Calculated properties

At the rev-vdW-DF2 level, Sn₈S₃Se₃Te₂ in Pm, #6 (uniaxially strained by +3% along [100], zero transverse strain) shows an average distance from each atom to its closest neighbor of 2.752 Å, a shortest Se–neighbor distance in the first coordination shell of 2.771 Å and a longest center-to-vertex distance in the Se coordination polyhedron of 2.823 Å.
At the GGA-PBEsol level, Mg4SnGeSi2O12 in P1 (-1% biaxial strain in the (100) plane) shows an electron effective mass of 0.46 m_e.
At the GGA-PBE level, Al₅GaSb₃As₃ in Pm, #6 (+0.5% strain applied along the [001] axis) shows a calculated energy band gap of 0.60 eV.
At the SevenNet-0 (machine-learned potential) level, Zn₂CdMgS₄ in P3m1, #156 shows a B_0 of 59 GPa.
According to GGA-PBE, ordered ZnSe₀.₂₅Te₀.₇₅ in R3m, #160 (-0.75% strain applied along the [0001] axis) has a calculated direct band gap of 0.633 eV.
At the AM05 level, Pt in Fm-3m (at 15 GPa) shows a cell volume per atom of 14.3 Å3/atom. As measured, Pt (Fm-3m) at ambient pressure has a volume of 15.09 Å³/atom (diffraction).
At the r2SCAN+D3(BJ) level, W2SSe2Te in P3m1 (P3m1 order with 13% unlike pairs) (remark: doubtful: a label or description may not fit the structure that was computed) shows a total energy with respect to the P3m1 configuration with 22% unlike-atom pairs of -6.033 meV/atom.
At the rev-vdW-DF2 level, SmSI-type HfNCl (biaxial ε_∥ = +2.4%, (0001) plane) shows an E_strain of 14.57 meV/atom and a mean in-plane stress (negative in compression) of 5.630 GPa.
According to GGA-PBEsol, Ru₂C₃ in P6₃/mmc, #194 has a near-Fermi-level density of states (DOS, window half-width ≈ 0.2 eV) of 0.572 states/eV per atom.
According to GGA-PBEsol, Cd3ZnS4 in Pm has a shortest Cd–neighbor distance in the first coordination shell of 2.493 Å and a longest center-to-vertex distance in the Cd coordination polyhedron of 2.544 Å.
At the GGA-PBE level, Fe₄CdCaO₈ in R3m, #160 (at the lattice parameters of CaZnFe₄O₈) shows an average distance from each atom to its closest neighbor of 1.961 Å and a mean Cd-site bond distance (CN = 4) of 2.115 Å.
According to r²SCAN, HfSe₂ in P6₃/mmc, #194 has a calculated energy band gap of 0.00 eV. In experiments on HfSe2 (P-3m1), the band gap is 1.1 eV.
At the LDA level, AuBr in P42/ncm (-2% uniaxial strain along [100]) shows an E_strain of -0.471 meV/atom and a uniaxial stress (+ tensile, − compressive) of 0.276 GPa.
According to GGA-PBEsol, GeAl2O4 in Fd-3m (remark: doubtful) has a hole eff. mass (directional harmonic avg.) of 1.180 m_e.
According to LDA, Ge3Si3N8 in Imm2 (+1.5% biaxial strain in the (100) plane) has a calculated energy band gap of 1.94 eV.
At the PET-MAD-S 1.6+D3(BJ) (machine-learned potential) level, AlB₃As₄ in Imm2, #44 (remark: doubtful: it relaxed to a cell whose proportions differ from the given one's by over 8%) shows a cell volume per atom of 20.7 Å3/atom.
According to GGA-PBE, Cd₂B₂O₅ in P-1, #2 (remark: doubtful) has a hole eff. mass (directional harmonic avg.) of 4.109 m_e.
According to GGA-PBEsol, BiAgLi₂ in F-43m, #216 (+1.5% strain applied along the [001] axis) has a cell volume per atom of 19.0 Å3/atom. Experimentally, unstrained BiAgLi2 (F-43m) has a volume of 19.10 Å³/atom (diffraction).
According to GGA-PBE, NbTaK₂O₆ in R3m, #160 (biaxial ε_∥ = -4.5%, (11-20) plane) has a cell volume per atom of 12.5 Å3/atom.
According to PBE+D4, rock-salt MgSe in Fm-3m, #225 (biaxial ε_∥ = +2.4%, (111) plane) has an E_strain of 10.15 meV/atom and a mean in-plane stress (negative in compression) of 3.142 GPa.
At the LDA level, Zn₄GeSiO₈ in P3m1, #156 shows an electron effective mass of 0.29 m_e.
At the GGA-PBEsol level, GaAlAsBi in I2₁2₁2₁, #24 (biaxial ε_∥ = +2%, (001) plane) shows a cell volume per atom of 27.4 Å3/atom.
At the r2SCAN+rVV10 level, 2H-WTe₂ shows a cell volume per atom of 25.8 Å3/atom.
According to PET-MAD-S 1.6+D3(BJ) (machine-learned potential), Ga₄TeSe₂S in R3m, #160 (-0.75% strain applied along the [11-20] axis) has an E_strain of 0.348 meV/atom and a uniaxial stress (+ tensile, − compressive) of -0.631 GPa.
According to GGA-PBEsol, Hf4AlGa in P4/mcc has a cell volume per atom of 19.4 Å3/atom.
According to MS2, AlSc₃GaN₅ in Cm, #8 has a ΔH_f of -1.46 eV per atom.
According to GW (G0W0 from PBE), GeO2 in I41/amd has a calculated direct band gap of 4.571 eV. Measurements on GeO2 (rutile, P42/mnm) find a band gap of 4.68 eV (10 K, optical absorption).
According to HSE06@PBE, In2PBr in P-6m2 (on the lattice of In2PCl) has a calculated direct band gap of 0.685 eV.
According to LDA, Al₆CuAg in P4/mmm, #123 (biaxial ε_∥ = +0.8%, (001) plane) has a perpendicular strain ε_⊥ along the (001) normal of -0.594 %.
According to GGA-PBEsol, ordered SnS₀.₅Te₀.₅ in P4/mmm, #123 (pressure: 1 GPa) has a cell volume per atom of 28.3 Å3/atom.
At the GGA-PBE level, bcc Ti shows a near-Fermi-level density of states (DOS, window half-width ≈ 0.2 eV) of 2.167 states/eV per atom and a ⟨v_F⟩ of 3.096 10⁵ m/s.
According to GGA-PBE, AlFe₂Mn in I4/mmm, #139 has a magnetization M of 0.00 μ_B/atom. Experimentally, AlFe2Mn (Fm-3m) has a saturation moment per atom of 0.395 μB (magnetization).